Computed values

Formula; Space group; System; Functional; Remark; Calculated electronic band gap [eV]; experimental value
Ga2PAs; Cm, #8; -; hybrid DFT (HSE06); -; 2.01; Ga2PAs (alloy, F-43m): band gap = 2.0 eV (300 K)
Sr3AsSb; Pm-3m; at 0.5 GPa; revTPSS; -; 0.36; -
In3GaO6; R3, #146; applied [0001]–[11-20] shear of +2.4%; DFT (PBE); -; 1.13; -
Mn2FeNi; P4/mmm, #123; biaxially strained by +1.5% in the (100) plane; WC; doubtful; 0.00; -
PbGeSSe; Pmc21, #26; (010) in-plane biaxial strain of -1.5%, no out-of-plane cell relaxation; PW91; -; 0.73; -
HfSnS2Se2; P3m1; at 1 GPa; PBE0@PBE; -; 1.99; -
GeSi5; Cm, #8; -; DFT (PBEsol); -; 0.30; -
TiSnSe4; P2/m, #10; with the lattice vectors of ZrSnSe4; PBE+D3(BJ); -; 0.00; -
PbCdSSe; P3m1, #156; -; HSE06@PBE; -; 1.03; -
InGaS2; P-6m2, #187; with the lattice vectors of InGaSe2; PBE+D3; -; 0.34; -
cubic barium metatitanate; -; -; hybrid DFT (HSE06); -; 3.15; band gap = 3.41 eV (thermal gap from high-temperature equilibrium conductivity (above 600 C), conductivity minimum vs PO2)
LiAuO2; C2/c; -; HSE06@PBE; -; 2.81; -
InGaAlSb3; Cm, #8; initial space group Cm, form 1; LAK; -; 0.69; -
ScAlN2; Pna21; -; hybrid DFT (HSE06); -; 4.34; -
CdZnTe2; P3m1, #156; pressurized to 6 GPa; DFT (PBE); -; 1.01; -
AuCu3-type YSn3; Pm-3m, #221; -; DFT (r2SCAN); -; 0.00; -
LaYAl2O6; I-42m, #121; -; DFT (r2SCAN); -; 4.19; -
SnSiO4; C2221, #20; +2.4% strain along [100], no Poisson relaxation; DFT (PBE); -; 2.92; -
GeSn2N4; R3m, #160; -; DFT (PBEsol); -; 0.29; -
hafnium zirconate; P21/c, #14; -; vdW-DF-cx; -; 3.59; -
GeIn2Sb2Te7; P3m1, #156; with the lattice vectors of GeBi2Sb2Te7; hybrid DFT (HSE06); -; 0.41; -
K5SCl3; P-62m, #189; -; DFT-LDA; -; 0.75; -
rock-salt LiBr; Fm-3m; -; GW (G0W0@PBE); -; 7.13; band gap = 7.6 eV (rock salt, mostly low-temperature values)
cesium hexabromoplatinate(IV); Fm-3m, #225; with the lattice vectors of Cs2PtCl6; WC; -; 0.60; unstrained Cs2PtBr6 (Fm-3m): optical gap = 1.88 eV (powder)
CrAl3O6; R3, #146; pressurized to 6 GPa; DFT (PBE); -; 2.38; -
Na3AsSe3; P213, #198; biaxially strained by -1.2% in the (001) plane; HSE03; doubtful: the k-points may have missed a band edge, or a crossing of bands; 2.69; -
tellurium(I) iodide; -; ultrathin sheet; HSE06@PBE; -; 1.51; -
GaAlN2; P3m1; -0.5% uniaxial strain along [1-100]; HSE06@PBE; -; 4.21; -
YAl3O6; C2/m, #12; -; HSE06@PBE; -; 6.33; -
aluminium nitride; F-43m, #216; -; GW (G0W0@PBE); -; 4.61; band gap = 5.4 eV (zincblende, 298 K)
B20 osmium monosilicide; -; -; DFT (PBEsol); -; 0.49; band gap = 0.34 eV (direct)
CaH4MgO4; -; ultrathin sheet; HSE03; -; 4.63; -